DFT-r2SCAN gives Ba2BiTaO6 in R-3, rhombohedral (under biaxial strain of -1% in the (10-10) plane) a unit-cell edge length c of 14.57 angstrom, a mass per unit volume of 8.083 g/cm3, an avg. NN distance rNN of 2.170 angstrom, a shortest O–neighbor distance in the first coordination shell of 1.990 angstrom, a maximum first-shell bond length around oxygen of 1.995 angstrom and an out-of-plane strain normal to (10-10) of 1.048 %.
When unstrained PbO2 (P42/mnm) is measured, the density is 9.3 g/cm³. When unstrained PbO2 (rutile, P42/mnm) is measured, a = 4.95, c = 3.38 Å. DFT-r2SCAN gives β-PbO2 in P42/mnm (-1.5% uniaxial strain along [100]) a unit-cell edge length c of 3.414 angstrom, a mass per unit volume of 9.419 g/cm3, an avg. NN distance rNN of 2.160 angstrom, a shortest O–neighbor distance in the first coordination shell of 2.160 angstrom, a maximum first-shell bond length around oxygen of 2.180 angstrom and an avg. transverse strain εT of 0.588 %.
In experiments on unstrained WS2 (C7, P63/mmc), the density is 7.5 g/cm³. In experiments on unstrained WS2 (tungstenite, P63/mmc), a = 3.154, c = 12.362 Å. r²SCAN+D3(BJ) predicts that 2H-WS2 in P63/mmc (+2.25% uniaxial strain along [11-20]) has a unit-cell edge length c of 12.36 angstrom, a mass per unit volume of 7.535 g/cm3, an avg. NN distance rNN of 2.398 angstrom, a shortest S–neighbor distance in the first coordination shell of 2.398 angstrom, a maximum first-shell bond length around sulfur of 2.418 angstrom and an avg. transverse strain εT of -0.422 %.
DFT-HSE06 predicts that Zn2GeTe4 in I-42m, tetragonal (+0.75% strain applied along the [100] axis) has a unit-cell edge length c of 11.51 angstrom, a mass per unit volume of 5.385 g/cm3, an avg. NN distance rNN of 2.619 angstrom, a shortest Zn–neighbor distance in the first coordination shell of 2.667 angstrom, a maximum first-shell bond length around zinc of 2.668 angstrom and an avg. transverse strain εT of -0.202 %.
DFT-r2SCAN gives Sr2RuGa in R3m, rhombohedral (under biaxial strain of +1.5% in the (0001) plane) (remark: doubtful) a unit-cell edge length c of 24.82 angstrom.
Experimentally, unstrained SrTiO3 (I4/mcm) has a = 5.507, c = 7.796 Å (50 K). Experimentally, unstrained SrTiO3 (tausonite, cubic perovskite, Pm-3m) has a density of 5.12 g/cm³. DFT-r2SCAN predicts that tetragonal SrTiO3 in I4/mcm (-1% uniaxial strain along [100]) has a unit-cell edge length c of 7.851 angstrom, a mass per unit volume of 5.141 g/cm3, an avg. NN distance rNN of 2.092 angstrom, a shortest Sr–neighbor distance in the first coordination shell of 2.654 angstrom, a maximum first-shell bond length around strontium of 2.873 angstrom and an avg. transverse strain εT of 0.234 %.
DFT-r2SCAN predicts that InGeGaTe3 in I4mm (-1% biaxial strain in the (100) plane) has a unit-cell edge length c of 18.93 angstrom, a mass per unit volume of 6.367 g/cm3, an avg. NN distance rNN of 2.865 angstrom, a shortest Ge–neighbor distance in the first coordination shell of 2.753 angstrom, a maximum first-shell bond length around germanium of 2.976 angstrom and an out-of-plane strain normal to (100) of 0.714 %.
Experiment gives unstrained Mo2GaC (P63/mmc) a = 3.01, c = 13.18 Å (powder) and a density of 8.79 g/cm³ (theoretical density from lattice parameters). DFT-r2SCAN gives Mo2GaC MAX phase (-1% strain applied along the [1-100] axis) a unit-cell edge length c of 13.17 angstrom, a mass per unit volume of 8.626 g/cm3, an avg. NN distance rNN of 2.267 angstrom, a shortest C–neighbor distance in the first coordination shell of 2.108 angstrom, a maximum first-shell bond length around carbon of 2.116 angstrom and an avg. transverse strain εT of 0.269 %.